DFT results

* trigonal SnTiSe4 (P-3m1): LDA DOS near EF (about ±0.2 eV) 0.192 states/eV per atom, isotropic shear modulus μ (Hill approximation) 25.50 GPa, Hill Young's modulus EH 65.62 GPa, stiffness matrix element C11 121.4 GPa, stiffness matrix element C12 33.75 GPa, stiffness matrix element C13 27.23 GPa
* CaCu5-type LaCo5, -0.8% (11-20) biaxial strain: PBEsol DOS near EF (about ±0.2 eV) 1.592 states/eV per atom, spin polarization P close to the Fermi level -79.22 %, highest spin moment of any atom 1.452 Bohr magnetons, ΔE vs. the undeformed cell 1.030 meV per atom, ⟨σ∥⟩ (tension positive) -1.479 GPa; vs expt.: unstrained LaCo5 (P6/mmm): ordered moment 1.76 μB (for Co, 293 K, time-of-flight neutron powder diffraction)
* PdPtGeSi (Pm), +0.5% biaxial strain in the (001) plane: PBE DOS near EF (about ±0.2 eV) 0.261 states/eV per atom, ΔE vs. the undeformed cell 0.465 meV per atom, ⟨σ∥⟩ (tension positive) 0.960 GPa
* monoclinic ordered CdS0.4Se0.6 (C2/m), applied [100]–[010] shear of +4.5%: rSCAN DOS near EF (about ±0.2 eV) 0.030 states/eV per atom
* orthorhombic MnVO4 (Cmmm): r2SCAN DOS near EF (about ±0.2 eV) 0.233 states/eV per atom, spin polarization P close to the Fermi level 99.99 %, highest spin moment of any atom 2.709 Bohr magnetons
* tetragonal Nb2VCN2 (I4mm): MS2 DOS near EF (about ±0.2 eV) 0.415 states/eV per atom, spin polarization P close to the Fermi level 28.75 %, highest spin moment of any atom 1.829 Bohr magnetons
* cubic ZrNi4Zn (F-43m), +0.8% (110) biaxial strain: PBEsol DOS near EF (about ±0.2 eV) 0.622 states/eV per atom, ΔE vs. the undeformed cell 1.548 meV per atom, ⟨σ∥⟩ (tension positive) 2.489 GPa
* monoclinic PdNiSi2 (P21), under uniaxial strain of -1.5% in the [001] direction: optB88-vdW DOS near EF (about ±0.2 eV) 0.314 states/eV per atom
* Nb2O3Se (P3m1), +1.5% biaxial strain in the (0001) plane: PBE+D2 DOS near EF (about ±0.2 eV) 1.005 states/eV per atom
* monoclinic TiNiGe2Si2 (C2), external pressure of 20 GPa: r2SCAN DOS near EF (about ±0.2 eV) 0.502 states/eV per atom
* tetragonal Ba2Pd4PSi3 (P4mm): PW91 (remark: doubtful: the k-mesh, or the interpolation on it, may be too coarse) DOS near EF (about ±0.2 eV) 0.435 states/eV per atom
* L10 NiFe, +0.5% (001) biaxial strain: PBEsol DOS near EF (about ±0.2 eV) 0.636 states/eV per atom, mean Fermi velocity ⟨vF⟩ 4.567 10⁵ m/s, spin polarization P close to the Fermi level -35.33 %, highest spin moment of any atom 2.551 Bohr magnetons, ΔE vs. the undeformed cell 0.454 meV per atom, ⟨σ∥⟩ (tension positive) 1.460 GPa; vs expt.: unstrained Fe0.5Ni0.5 (alloy, Fm-3m): ordered moment 2.54 μB (single crystal, for Fe, 300 K, disordered, neutron scattering)
* fcc elemental silver, under uniaxial strain of +2.4% in the [110] direction: SCAN (remark: doubtful: the differences between the cells may be largely numerical noise or rounding) DOS near EF (about ±0.2 eV) 0.269 states/eV per atom, mean Fermi velocity ⟨vF⟩ 14.46 10⁵ m/s
* vanadium diselenide (VSe2), two-dimensional crystal: r2SCAN (remark: doubtful) DOS near EF (about ±0.2 eV) 0.423 states/eV per atom, highest spin moment of any atom 1.342 Bohr magnetons
* hexagonal WHfS4 (P-6m2): r2SCAN (remark: doubtful) DOS near EF (about ±0.2 eV) 0.128 states/eV per atom
* trigonal MoReS2Se2 (P3m1): LDA DOS near EF (about ±0.2 eV) 0.470 states/eV per atom